{"formula": "Sn3Y5", "sg": "P6_3/mcm", "xc": "revPBE", "formation energy [eV per atom]": -0.8, "experiment": "formation enthalpy -582.4 kJ/mol (calorimetry)"}
{"formula": "dioptase (CuSiO3·H2O)", "xc": "optB86b-vdW", "formation energy [eV per atom]": -1.6, "experiment": "formation enthalpy -324.8 kcal/mol for CuSiO3(H2O) (dioptase)"}
{"formula": "Ru2VSi", "sg": "Fm-3m", "xc": "vdW-DF2", "lattice constant a [Å]": 6.059}
{"formula": "pyrochlore yttrium dititanate", "xc": "HSEsol", "calculated least direct gap [eV]": 4.57}